DFT results

- Li2HgSiS2Se2 (space group C2): rev-vdW-DF2 electron effective mass m* 0.20 m0
- dimagnesium titanate (Mg2TiO4) (space group P-3m1, No. 164): CAM-B3LYP (remark: without LO-TO splitting) maximum zone-center phonon frequency (no LO-TO splitting) 802 1/cm; vs measured: Mg2TiO4 (alloy, Fd-3m): highest zone-centre phonon = 728 cm⁻¹ (Raman spectroscopy)
- In2AlN3 (space group Fmm2): DFT (PBEsol) softest optical mode frequency at q = 0 (negative if unstable) -214.7 1/cm
- VMoAs2 (space group P-3m1): r2SCAN meta-GGA theoretical density 7.918 g/cm3, average nearest-neighbour interatomic distance 2.502 Å, unit-cell parameter a 3.299 Å, cell length c 6.603 Å, average distance from the As site to its 6 nearest neighbors 2.521 Å